First-principles data

Crystal & Space group & Functional & Atomic volume [A^3/atom] & experiment \\
\hline
FeLiO$_{4}$Pt & Imma, orthorhombic & r2SCAN & 11.0 & - \\
GeO2 & I4/m & HSE06 & 10.2 & GeO2 (P42/mnm): volume = 9.26 Å³/atom (diffraction) \\
ordered Hg$_{0.5}$Zn$_{0.5}$BeTe$_{2}$ & P$\bar{4}$m2, tetragonal & r²SCAN+rVV10 & 26.7 & - \\
delafossite CuLaO$_{2}$ & - & r²SCAN+U & 18.1 & volume = 18.10 Å³/atom (diffraction) \\